[DFT (PBEsol)] GaGe5 [P-3m1]: ρ_calc = 6.469 g/cm^3, average nearest-neighbor distance = 2.952 angstrom, unit-cell parameter a = 2.962 angstrom, c = 14.62 angstrom, mean distance d_avg of the 12 nearest atoms from the Ge site = 2.973 angstrom
[r2SCAN meta-GGA] MnFe2Ni3 [P2/m] (remark: doubtful: it relaxed to a cell whose proportions differ from the given one's by over 8%): lowest zone-center optical phonon frequency (negative if imaginary) = -40.68 cm^-1
[r2SCAN meta-GGA] columbium (Nb) [Fd-3m]: cell volume per atom = 19 Å3/atom [measured: Nb (Im-3m): volume 18.07 Å³/atom (diffraction)]
[HSE06 hybrid DFT] ZrNi6Al [P4/mmm], +3% biaxial strain in the (110) plane, other dimensions held: calculated bandgap energy = 0.0 eV
[r2SCAN+rVV10] Ge2S3Te [P3m1]: lowest zone-center optical phonon frequency (negative if imaginary) = 25.81 cm^-1
[PBEsol+SOC] FeNi2Ag [R-3m]: average DOS within approximately ±0.2 eV of the Fermi level = 0.889 states/eV per atom, largest local spin magnetic moment μ_spin = 2.695 μ_B, largest absolute orbital contribution to an atom's magnetic moment = 0.067 μ_B
[DFT (PBEsol)] HfMoSi [P-62m] (remark: doubtful): electron-phonon resistivity at 300 K = 108 μΩ-cm
[DFT (PBEsol)] In2PbI6 [R3]: unit-cell parameter a = 7.887 angstrom, c = 20.14 angstrom, ρ_calc = 5.503 g/cm^3, average nearest-neighbor distance = 3.000 angstrom, mean shortest distance from I to any other atom = 2.926 angstrom
[DFT (PBEsol)] CaYPt4In2 [P-6m2]: single-crystal elastic constant C33 = 164.6 GPa, single-crystal elastic constant C44 = 42.62 GPa, VRH Poisson's ratio = 0.350, longitudinal sound speed in the polycrystalline material = 3.834 km/s, S-wave velocity of the polycrystalline material = 1.842 km/s, Debye temperature from elastic constants = 227.9 K
[HSE06 hybrid DFT] Y2Ga2AlN5 [R3m]: cell volume per atom = 14 Å3/atom
[DFT-LDA] Ti2VAlC2 [P3m1], on the lattice of Ti2NbAlC2: calculated bandgap energy = 0.0 eV
[r2SCAN+rVV10] Ti3Au2NiGaAl2 [Amm2]: average DOS within approximately ±0.2 eV of the Fermi level = 0.692 states/eV per atom
[PBEsol+D3(BJ)] Mg3ZnSTe3 [R3m]: formation energy from the elements = -0.7 eV atom⁻¹
[PET-OMat-S (machine-learned potential)] Hg6S2Se3Te [P3m1]: cell volume per atom = 31 Å3/atom
[r2SCAN meta-GGA] Ti6Cd2Cu [Fmmm], +0.75% uniaxial strain along [010]: cell volume per atom = 17 Å3/atom
[r2SCAN meta-GGA] Y4S3O4 [Amm2]: lowest zone-center optical phonon frequency (negative if imaginary) = 91.48 cm^-1, average ε∞ = 5.503, directionally averaged long-wavelength refractive index = 2.346
[r2SCAN meta-GGA] BaCu2AlS4 [I-42m]: ρ_calc = 4.149 g/cm^3, average nearest-neighbor distance = 2.394 angstrom, unit-cell parameter a = 6.394 angstrom, c = 8.215 angstrom, mean distance d_avg of the 4 nearest atoms from the Al site = 2.255 angstrom
[DFT (PBEsol)] YZrIn [P63/mmc], on the lattice of ScZrIn: average DOS within approximately ±0.2 eV of the Fermi level = 1.293 states/eV per atom, unscreened plasma energy averaged over polarisation directions = 3.819 eV, intraband plasma frequency ωp (E ∥ ab) = 2.935 eV, ħω_p,c = 5.151 eV, ⟨ρλ⟩ (orientational average) = 10.93 10⁻¹⁶ Ω m², basal-plane ρλ = 17.09 10⁻¹⁶ Ω m²
[DFT (PBEsol)] CaMgS2O8 [P-3m1]: cell volume per atom = 12 Å3/atom
[r2SCAN meta-GGA] BaGeAs [P-6m2]: formation energy from the elements = -0.7 eV atom⁻¹
[MS0] AgMn2TlTe4 [I-42m]: hole effective mass (harmonic mean over directions) = 0.389 m0, largest local spin magnetic moment μ_spin = 4.321 μ_B
[r2SCAN meta-GGA] Cs2La2ZnCdS6 [Amm2]: lowest zone-center optical phonon frequency (negative if imaginary) = 33.67 cm^-1, average ε∞ = 4.313, directionally averaged long-wavelength refractive index = 2.077
[SevenNet-0 (machine-learned potential)] Lu2Mn3Fe [R-3m]: Hill shear modulus = 18.22 GPa, Hill-averaged Young's modulus = 51.56 GPa, single-crystal elastic constant C11 = 117.1 GPa, single-crystal elastic constant C12 = 85.11 GPa, single-crystal elastic constant C13 = 91.12 GPa, single-crystal elastic constant C33 = 148.1 GPa
[HSE06 hybrid DFT] yttrium orthoniobate (YNbO4) [Cmc21], on the lattice of LaNbO4: calculated lowest direct bandgap = 4.741 eV [measured: unstrained YNbO4 (monoclinic fergusonite, C2/c): band gap 4.55 eV (powder, UV-vis diffuse reflectance)]
[HSE06 hybrid DFT] Ta2WB6 [R-3m]: average DOS within approximately ±0.4 eV of the Fermi level = 0.290 states/eV per atom, Hill shear modulus = 201.6 GPa, Hill-averaged Young's modulus = 498.9 GPa, frequency of the highest optical mode at Γ in the computed cell = 883.1 cm^-1, VRH Poisson's ratio = 0.238, longitudinal sound speed in the polycrystalline material = 6.830 km/s
[DFT (PBEsol)] Ag2TiSe3 [Imm2]: formation energy from the elements = -0.5 eV atom⁻¹
[PBEsol+D3(BJ)] BeZn3Se4 [I-42m]: cell volume per atom = 20 Å3/atom
[HSE06 hybrid DFT] half-Heusler HfIrSb [F-43m]: calculated bandgap energy = 1.7 eV
[r2SCAN meta-GGA] Cs2KInBr2Cl2 [P2/m]: ρ_calc = 3.396 g/cm^3, average nearest-neighbor distance = 3.342 angstrom, unit-cell parameter a = 8.356 angstrom, lattice constant b = 4.823 angstrom, c = 8.359 angstrom, angle between the a and c axes of the conventional cell = 109.3 degrees
[mTASK] Ga4Al3N5AsP [Cm]: average DOS within approximately ±0.4 eV of the Fermi level = 0.033 states/eV per atom
[optB88-vdW] Hg3TeS2 [C2]: CBM effective mass = 0.65 m0
[SCAN] Ga2Sb [P63/mmc], -1.2% uniaxial strain along [0001] (remark: doubtful): average DOS within approximately ±0.2 eV of the Fermi level = 0.407 states/eV per atom, strain energy per atom = 0.482 meV atom⁻¹